Computed values

compound, symmetry, experimental value, functional, result
ST12 germanium, -, volume 20.45 Å³/atom (diffraction), r2SCAN meta-GGA, volume 20.9 Å³/atom
Li₂NiW₂O₈, P-1, -, r²SCAN+U, mass per unit volume 7.04 g/cm3; decomposition energy (negative if stable) -9 meV per atom